{"formula": "(001)-oriented Cu3Ti-type Cu3Sn surface", "case": "slab: large", "xc": "RPBE", "adsorption energy of CH3 calculated with the RPBE functional [eV]": 0.88}
{"formula": "triclinic KMo2O4", "sg": "P-1", "xc": "r2SCAN meta-GGA", "weighted surface energy γ̄ (Wulff shape) [J/m^2]": 0.67, "percentage of total facet area from the dominant form in the equilibrium morphology [%]": 32, "flatness of the Wulff polyhedron": 1.5, "degree of sphericity of the equilibrium crystal habit": 0.83, "formation energy of a 5 nm nanoparticle [eV/atom]": -1.961}
{"formula": "L10 NiPt", "xc": "r2SCAN meta-GGA", "theoretical density [g/cc]": 16.06, "energy above the convex hull of competing phases [meV per atom]": -14, "E_coh [eV/atom]": 5.30, "DOS at the Fermi level [per eV per atom]": 1.01}
{"formula": "2H-carborundum", "xc": "r2SCAN meta-GGA", "cell volume per atom [Å3/atom]": 10.3, "experiment": "volume = 10.34 Å³/atom (diffraction)"}
{"formula": "monoclinic C9F6NaSc7Ta4W", "sg": "Cm", "xc": "r2SCAN meta-GGA", "cell volume per atom [Å3/atom]": 12.7}
{"formula": "monoclinic AgO8RuS2", "sg": "C2/m", "xc": "r2SCAN meta-GGA", "magnetic moment per atom [μ_B/atom]": 0.00}
{"formula": "tetragonal AsSi3V2", "sg": "P4/nmm", "xc": "r2SCAN meta-GGA", "cell volume per atom [Å3/atom]": 13.2}
{"formula": "hexagonal gallium(II) telluride", "sg": "P63/mmc", "xc": "HSE06+D3", "cell volume per atom [Å3/atom]": 28.6, "experiment": "GaTe (C2/m): volume = 29.94 Å³/atom (diffraction)"}
{"formula": "(10-13)-oriented trigonal AuRb2 surface", "sg": "P-3m1", "xc": "r2SCAN+rVV10", "vacuum work function [eV]": 1.93}
{"formula": "(100)-oriented tetragonal CsN2Ta surface", "sg": "I-42d", "xc": "r2SCAN+rVV10", "remark": "a learned potential puts a cut that couldn't be used 0.18 J/m² lower", "E_vac − E_VBM (semilocal DFT) [eV]": 3.09, "semi-local DFT electron affinity (EA) [eV]": 0.48}
{"formula": "α-arsenic(II) sulfide", "xc": "r2SCAN+rVV10", "theoretical density [g/cc]": 3.55, "energy above the convex hull of competing phases [meV per atom]": 24, "E_coh [eV/atom]": 3.21, "experiment": "density = 3.506 g/cm³ (α, 292 K)"}
{"formula": "orthorhombic AgF7Rh2", "sg": "Imma", "xc": "r2SCAN meta-GGA", "cell volume per atom [Å3/atom]": 14.7}